Simulation summary

Calculations on CoVO4 in Cmmm with rSCAN (remark: doubtful) yield a density of states within about 0.2 eV of the Fermi level of 0.375 states/eV per atom.

With SG4, we obtain for intermetallic Hf3Sn in #223 (at the lattice parameters of Ta3Sn) a density of states within about 0.2 eV of the Fermi level of 1.055 states/eV per atom.

With optPBE-vdW, we obtain for intermetallic Pd3Ni2AgIn2 in #160 a density of states within about 0.2 eV of the Fermi level of 0.568 states/eV per atom.

With PBEsol+SOC, we obtain for intermetallic Au3Mg4 in #139 a density of states within about 0.2 eV of the Fermi level of 0.328 states/eV per atom.

With SG4, we obtain for YHfFe2CGe2 in #8 (P = 5 GPa) a density of states within about 0.2 eV of the Fermi level of 0.500 states/eV per atom.

With HSE12s, we obtain for intermetallic WRu8 in #139 (sheared by +3% between the [001] and [110] axes) a density of states within about 0.2 eV of the Fermi level of 0.885 states/eV per atom.

Calculations on SnPTe3 in R-3 with LDA yield a density of states within about 0.2 eV of the Fermi level of 0.155 states/eV per atom.

Calculations on MAX-phase Zr2InN (-1.6% isotropic strain within the (0001) plane) with PBEsol yield a density of states within about 0.2 eV of the Fermi level of 0.381 states/eV per atom, an energy relative to the unstrained cell of 6.975 meV/atom and a mean in-plane stress, positive in tension of -4.379 GPa.

As measured, unstrained FePd3 (ordered AuCu3 type, Pm-3m) has an ordered moment of 2.73 μB (for Fe). With PBEsol, we obtain for L12 FePd3 in #221 (uniaxial [110] strain of -0.8%) a density of states within about 0.2 eV of the Fermi level of 0.853 states/eV per atom, a mean Fermi velocity of 2.776 10⁵ m/s, a spin polarisation near the Fermi level of -51.23 %, a largest spin moment on one atom of 3.326 μB, an energy relative to the unstrained cell of 0.687 meV/atom and a uniaxial stress, positive in tension of -1.949 GPa.

Calculations on intermetallic Ir3Au in #139 with r2SCAN yield a density of states within about 0.2 eV of the Fermi level of 1.048 states/eV per atom and a mean Fermi velocity of 4.006 10⁵ m/s.

With r2SCAN, we obtain for intermetallic HgPt5Pd2 in #139 a density of states within about 0.2 eV of the Fermi level of 1.226 states/eV per atom.

Calculations on intermetallic Ir4CuZnGa2 in #123 with HSE06 yield a density of states within about 0.2 eV of the Fermi level of 0.264 states/eV per atom.

With WC, we obtain for manganese osmium silicide (Mn2OsSi) in #216 (at the lattice parameters of Mn2FeSi) a density of states within about 0.2 eV of the Fermi level of 0.317 states/eV per atom, a mean Fermi velocity of 2.705 10⁵ m/s, a spin polarisation near the Fermi level of 28.77 % and a largest spin moment on one atom of 2.059 μB.

Calculations on tin carbide (Sn2C3) in #44 with r²SCAN+rVV10 yield a density of states within about 0.2 eV of the Fermi level of 0.218 states/eV per atom.

With HSE06, we obtain for intermetallic CoPt2Zn in #99 (at the lattice parameters of CoNi2Zn) a density of states within about 0.2 eV of the Fermi level of 0.273 states/eV per atom, a spin polarisation near the Fermi level of -13.84 % and a largest spin moment on one atom of 2.073 μB.

Calculations on tetragonal YC2 (uniaxial [110] strain of -2%) with PBEsol+SOC yield a density of states within about 0.2 eV of the Fermi level of 0.247 states/eV per atom, a mean Fermi velocity of 9.477 10⁵ m/s, an energy relative to the unstrained cell of 4.011 meV/atom and a uniaxial stress, positive in tension of -4.946 GPa.